First-principles data

formula & symmetry & case & experimental value & theory & remark & result \\
\hline
PbSnC2Si8 & P1 & - & - & SevenNet-l3i5 (machine-learned potential) & - & bulk elastic modulus 80 GPa \\
In4Pt5Pd3 & P-1 & - & - & HSE06 hybrid DFT & - & heat of formation -0.65 eV/atom \\
stannite Cu2CdSiTe4 & I-42m & - & - & PBEsol+SOC & doubtful: the gap is so narrow that the bands may be crossed or inverted & theoretical Eg 0.13 eV \\
SnMnSr2O6 & I4/m & +2.4% biaxial strain in the (001) plane, other dimensions held & - & r2SCAN meta-GGA & - & maximum atom-resolved spin moment 2.667 Bohr magnetons; strain energy 16.44 meV per atom; half-trace of the in-plane stress tensor (compression negative) 8.559 GPa \\
GaPdYMg & F-43m & - & - & PET-MAD-S 1.6 (machine-learned potential) & - & Hill shear modulus 21.72 GPa; isotropic Young's modulus in the Voigt–Reuss–Hill (VRH) scheme 59.41 GPa; C11 99.99 GPa; C12 62.02 GPa; C44 23.77 GPa; Hill-averaged Poisson ratio 0.367 \\
VPtAl2 & P4/mmm & - & - & DFT (PBEsol) & - & softest optical mode frequency at q = 0 (negative if unstable) 124.2 cm^-1; e-ph resistivity at 300 K (I ∥ ab) 15.53 uOhm cm; e-ph resistivity at 300 K (I ∥ c) 16.93 uOhm cm; electron-phonon coupling constant λ 0.244; electron mean free path at 300 K 7.815 nm \\
GePb2Te3 & P-3m1 & - & - & optB88-vdW & - & atomic volume 34.0 A^3/atom \\
cadmium metastannate & R-3c & - & - & r2SCAN+rVV10 & - & CBM effective mass 0.19 mₑ \\
AgBrCl & P21/m & - & - & r2SCAN+D3(BJ) & - & softest optical mode frequency at q = 0 (negative if unstable) 29.57 cm^-1 \\
Hg5S4Te & I-4m2 & - & - & r2SCAN meta-GGA & - & density 7.523 g/cm^3; average nearest-neighbor distance 2.603 Å; unit-cell parameter a 4.308 Å; cell parameter along the c axis 29.94 Å; mean distance d_avg of the 4 nearest atoms from the Hg site 2.626 Å \\
sphalerite zinc selenide & - & -1.5% uniaxial strain along [001] & - & r2SCAN meta-GGA & - & strain energy 0.804 meV per atom; axial stress under uniaxial loading (tensile positive) -0.740 GPa \\
MoTaCN & Pmm2 & - & - & DFT (PBEsol) & - & density of electronic states g(E) within roughly 0.2 eV on either side of the Fermi level 0.111 states/eV per atom; Hill shear modulus 255.5 GPa; isotropic Young's modulus in the Voigt–Reuss–Hill (VRH) scheme 621.0 GPa; direction-averaged Drude plasma frequency 2.195 eV; Hill-averaged Poisson ratio 0.215; aggregate compressional wave velocity VP 7.640 km s⁻¹ \\
BaPtInSn2 & Imm2 & +1.6% biaxial strain in the (001) plane, other dimensions held & - & HSE06 hybrid DFT & - & density of electronic states g(E) within roughly 0.2 eV on either side of the Fermi level 0.355 states/eV per atom; strain energy 5.489 meV per atom; half-trace of the in-plane stress tensor (compression negative) 2.001 GPa \\
SnPt5 & C2/m & - & - & HSE06 hybrid DFT & - & atomic volume 15.8 A^3/atom \\
VTi2Si2 & P4/mbm & - & - & DFT (PBEsol) & - & e-ph resistivity at 300 K (I ∥ ab) 23.67 uOhm cm; e-ph resistivity at 300 K (I ∥ c) 23.54 uOhm cm; electron-phonon coupling constant λ 0.234; electron mean free path at 300 K 7.974 nm \\
Sb2S2Se & R-3m & at 1 GPa & - & HSE06+D3 & - & atomic volume 24.5 A^3/atom \\
Pt2GeSi & Cm & - & - & DFT (PBEsol) & - & mean distance d_avg of the 8 nearest atoms from the Pt site 2.679 Å \\
TaV3C4 & Pm-3m & - & - & RPA@r2SCAN & - & TaC–VC mixing energy (Fm-3m endmembers as reference) 25.17 meV per atom \\
Cs2SiCl5I & I4mm & - & - & r2SCAN meta-GGA & - & CBM effective mass 0.62 mₑ \\
Ta3PtN & Pm-3m & - & - & HSE06 hybrid DFT & - & softest optical mode frequency at q = 0 (negative if unstable) 78.41 cm^-1 \\
BaPt2Al2 & I4/mmm & - & - & DFT (PBEsol) & without LO-TO splitting & highest optical phonon frequency at Γ 297 cm^-1 \\
AuBGeO4 & I-4 & - & - & MS2 & doubtful: it includes the strain energy of another functional's geometry & heat of formation -1.27 eV/atom \\
SrCaNI & P63mc & - & - & r2SCANh & - & theoretical Eg 3.18 eV \\
B2 GaCo & Pm-3m & - & volume = 11.98 Å³/atom (diffraction) & DFT (PBEsol) & - & atomic volume 11.5 A^3/atom \\